Calculated properties

Cu4ZnCdAl2Te8 in Amm2, No. 38 by PET-OMat-S (machine-learned potential) => V/N 28 A^3/atom
VPt7 in I4/mmm, No. 139 by PBEsol => V/N 15 A^3/atom
In2PSb in P-3m1, No. 164 by PET-OMat-S (machine-learned potential) => V/N 25 A^3/atom
SrPtAs in P-6m2, No. 187 by r²SCAN => V/N 24 A^3/atom
In6Ga3BP4As6 in C2, No. 5 by PBEsol (remark: doubtful: it relaxed to a cell whose proportions differ from the given one's by over 8%) => V/N 24 A^3/atom
ZnSnS3 in R-3 by HSE06+D3 => V/N 22 A^3/atom
Te4Bi3AsCl4 in Cm, No. 8 by HSE06+D3 => V/N 32 A^3/atom
RaSrCdSb2 in Cmc2_1, No. 36 by r²SCAN => V/N 37 A^3/atom
MgCd3Se4 in P-43m, No. 215 by r²SCAN => V/N 28 A^3/atom
Pb3CdSnTe5 in Cm by PBEsol (remark: doubtful: it relaxed to a cell whose proportions differ from the given one's by over 8%) => V/N 32 A^3/atom
CsRhS2 in C2/m, No. 12 by HSE06 => V/N 22 A^3/atom
Sc3Sn4Si in P-6 by PBEsol => V/N 22 A^3/atom
V5S4 in I4/m, No. 87 by PBEsol => V/N 14 A^3/atom; vs lab value: volume = 14.47 Å³/atom (diffraction)
Ti3TaMn2 in P4/mmm by MACE-MPA-0 (machine-learned potential) => V/N 15 A^3/atom
PtAuAl2 in P2_1/c, No. 14 by PET-OMat-S (machine-learned potential) => V/N 17 A^3/atom
BaW2O6 in P-31m by r²SCAN => V/N 16 A^3/atom